DFT results

Calculations on InCuSe2 [P-4m2] (ε_biax = +3% in the (001) plane) with rSCAN yield a computed electronic band gap of 0.00 eV. In experiments on unstrained InCuSe2 (phase not stated), the band gap is 1.04 eV (bulk material).
With r²SCAN+SOC, we obtain for ZnAg3La2 [Cm] a computed electronic band gap of 0.00 eV.
Calculations on ordered Mg0.75Cd0.25Se [R-3m] (keeping the Mg3ZnSe4 lattice) with GW (G0W0@r²SCAN) yield a computed electronic band gap of 2.23 eV.
With HSE06, we obtain for AlNi4Y [Cmmm] a computed electronic band gap of 0.00 eV.
With M06-SX, we obtain for InAlPAs [Pmm2] (+3% biaxial strain in the (001) plane) a computed electronic band gap of 1.87 eV.
With r²SCANh, we obtain for NbLaCa2O6 [R3] (ε_biax = -1% in the (0001) plane) a computed electronic band gap of 5.08 eV.
Calculations on SnMgN2 [I-42d] (uniaxially strained by +2% along [100], zero transverse strain) with DSH yield a computed electronic band gap of 2.32 eV. Experiment gives unstrained SnMgN2 (alloy, Fm-3m) a band gap of 2.3 eV.
With LDA (VWN), we obtain for Sb2S2Se [R3m] a computed electronic band gap of 0.35 eV. In experiments on Sb2S2Se (alloy, Pnma), the band gap is 1.42 eV (film, optical transmission).
Calculations on BiCaSrBr [R3m] with WC yield a computed electronic band gap of 0.55 eV.
With HSE06, we obtain for In5Ge [P2/m] a computed electronic band gap of 0.00 eV.
Calculations on Pb2SnTa9 [C2/m] with r2SCAN yield a computed electronic band gap of 0.00 eV.
With PBEsol, we obtain for AuPrGe [P63mc] a computed electronic band gap of 0.00 eV.
With optB88-vdW, we obtain for IrCoW [Imm2] a computed electronic band gap of 0.00 eV.
Calculations on Ruddlesden-Popper ZrBa2O4 (biaxially strained by -4.5% in the (001) plane, cell otherwise fixed) with RS-DDH+SOC yield a computed electronic band gap of 5.41 eV.
Calculations on Ba2ZrTiO6 [Fm-3m] with revPBE0 yield a computed electronic band gap of 4.67 eV. In experiments on Ba2ZrTiO6 (alloy, Pm-3m), the band gap is 3.3 eV (diffuse reflectance).
Calculations on TiRuNiAl [F-43m] with optPBE-vdW yield a computed electronic band gap of 0.00 eV.
Calculations on Al2Zn3Se6 [R3] with HSE06 yield a computed electronic band gap of 2.84 eV.
Calculations on Ti2Mo2S5Se3 [P3m1] (+1.12% shear strain between [11-20] and [1-100]) with HSE06+D3(BJ) yield a computed electronic band gap of 0.00 eV.
With HSE12s, we obtain for Cu2O [Pn-3m] (+2.25% strain applied along the [111] axis) a computed electronic band gap of 2.25 eV. Experiment gives unstrained Cu2O (Pn-3m) a band gap of 2.17 eV (yellow exciton series).
Calculations on Sc2Sr3O6 [I4/mmm] with r2SCAN yield a computed electronic band gap of 3.03 eV.
Calculations on Ir4LaSr [F-43m] with PBEsol+U yield a computed electronic band gap of 0.00 eV.
Calculations on MgCdSnS3 [P3m1] (on the lattice of MgPbSnS3) with PBEsol yield a computed electronic band gap of 0.70 eV.
Calculations on PdFeSc2 [P4/mmm] with HSEsol yield a computed electronic band gap of 0.00 eV.
Calculations on chalcopyrite MgSiP2 (-1% strain applied along the [110] axis) with AM05 yield a computed electronic band gap of 1.28 eV. Measurements on unstrained MgSiP2 (chalcopyrite, I-42d) find a band gap of 2.03 eV (298 K, pseudodirect, E perpendicular to c, photoconductivity).
Calculations on Sn7Si [R3m] (+1.5% biaxial strain in the (11-20) plane, other dimensions held) with r2SCAN yield a computed electronic band gap of 0.00 eV.
Calculations on Sr2GeTe2F2 [P-4m2] with SCAN+rVV10 yield a computed electronic band gap of 1.05 eV.
With HSE06, we obtain for Zn3Se2Te [Imm2] (ε_biax = -1.5% in the (001) plane) a computed electronic band gap of 2.06 eV.
Calculations on Au4AgMg2 [I4/mmm] with optB86b-vdW yield a computed electronic band gap of 0.00 eV.
With HSE06, we obtain for TaVO4 [I41md] a computed electronic band gap of 2.79 eV.
Calculations on AgPdIn2Bi2 [F222] with LDA yield a computed electronic band gap of 0.00 eV.
Calculations on Ta2KCsO6 [Fm-3m] with LDA yield a computed electronic band gap of 1.99 eV.
With DD-r²SCANH, we obtain for 2H-ZnS (at 6 GPa) a computed electronic band gap of 4.24 eV. As measured, ZnS (2H, P63mc) at ambient pressure has a band gap of 3.91 eV (2 K, gap at Gamma).